Measurements on undoped CaMoO4 (I41/a) find a band gap of 3.87 eV (powder, optical band gap). We ran DFT-HSE06 on W replacing Mo (W_Mo) (site 1 of 2) in calcium molybdenum oxide (CaMoO4) in C2/m (25% W) and found that its calculated width of the largest electronic gap close to E_F is 5.724 eV and its calculated HOMO-LUMO gap is 5.724 eV.

We ran DFT-PBEsol on In2HgTe2 in P-1 and found that its mean density of states in a window of roughly ±0.4 eV centred on E_F is 0.357 states/eV per atom.

When Zr replacing Sc (Zr_Sc) (8-fold site) in Sc4IrPt2Zn in R-3m (1 in 16) is calculated with optPBE-vdW, the ΔE_sub is 0.56 eV.

When the (10-10) surface of Zr3PtCu2Al3 in P-62m (17.0 Å film) is calculated with r²SCAN+SOC (remark: doubtful: it includes the strain energy of another functional's geometry), the γ_surf is 2.21 J m⁻².

When the (110) surface of PdAsO4 in I41md (4.6 Å film) is calculated with HSEsol, the work function is 7.77 eV.

We ran DFT-HSE06 on the (11-20) surface of SrGeF6 in R-3m (10.7 Å film) and found that its calculated E_gap is 8.27 eV.

When a (100) film of MgLa2Ga2 (about 8 Å thick (on the ordered crystal's own axes), with Sn for the outermost Ga) is calculated with DFT-PBEsol, the calculated E_gap is 0.00 eV.

When Hf replacing U (Hf_U) in UReB4 in Cmmm (1 in 4) is calculated with DFT-r2SCAN, the ΔE_sub is -0.07 eV.

We ran HSE06+D3(BJ) on Ge substituting for Al in Al2Te5 in C2/m (1 in 10) and found that its calculated width of the largest electronic gap close to E_F is 0.621 eV, its total magnetization of the cell is 1 Bohr magnetons and its maximum local spin moment is 0.220 Bohr magnetons.

We ran BEEF-vdW on Ir replacing Nb (Ir_Nb) in monoclinic aluminum orthoniobate (16.7% Ir) and found that its total magnetization of the cell is 2.002 Bohr magnetons and its maximum local spin moment is 1.031 Bohr magnetons.

When Ta substituting for Ir in IrAl3 in P63/mmc (25% Ta) is calculated with SG4, the mean density of states in a window of roughly ±0.4 eV centred on E_F is 0.295 states/eV per atom.

We ran DFT-HSE06 on CeCr2CSi2 in P4/mmm and found that its mean density of states in a window of roughly ±0.4 eV centred on E_F is 0.542 states/eV per atom.

We ran DFT-PBEsol on Cd3SSeTe in Cc and found that its S-wave velocity of the polycrystalline material is 1.649 km s⁻¹ and its Debye temperature from elastic constants is 180.5 K.

When a neutral As-site vacancy (V_As) (next to 4 Al) in ordered In0.25Al0.75As in I2_12_12_1 (32-atom cell) is calculated with DFT-PBEsol (remark: doubtful), the total magnetization of the cell is 0.333 Bohr magnetons and the maximum local spin moment is 0.046 Bohr magnetons.

We ran vdW-DF3-opt2 on Mg2ScCu in I4/mmm and found that its mean density of states in a window of roughly ±0.2 eV centred on E_F is 0.739 states/eV per atom.

We ran DFT-r2SCAN on the (100) surface of BaSiTe3 in P-1 (22.6 Å film) and found that its E_vac − E_VBM is 4.82 eV.

We ran DFT-r2SCAN on a neutral Ta-site vacancy (V_Ta) (14-fold site) in a sheet of Ta2Se (54-atom cell, Se-rich) (remark: doubtful) and found that its formation energy E_f is 2.31 eV.

We ran DFT (LDA) on the (100) surface of TiIr2 in Cmmm (7.7 Å film) and found that its work function is 5.03 eV.

When the (001) surface of Cu2InSi in P2_1/m (12.5 Å film) is calculated with N12, the work function is 3.53 eV.

When the (11-20) surface of niobium gallium carbide (Nb2GaC) in R-3m (7.8 Å film) is calculated with DFT-HSE06, the calculated E_gap is 0.00 eV.

When the (100) surface of LaSnSe in P4/nmm (16.7 Å film) is calculated with HSE12, the work function is 3.60 eV.

When CoNi3B4 in Cm is calculated with DFT-r2SCAN, the mean density of states in a window of roughly ±0.4 eV centred on E_F is 0.365 states/eV per atom and the enthalpy of mixing ΔH_mix from the Cmcm end members CoB and NiB is -1.329 meV atom⁻¹.

We ran PET-OMAD-S (machine-learned potential) on the (10-10) surface of La4AuAg2Ga in R-3m (7.6 Å film) and found that its γ_surf is 0.84 J m⁻².

We ran DFT-PBEsol on SnGe2Si3C2 in Pm and found that its enthalpy of formation is 0.60 eV atom⁻¹.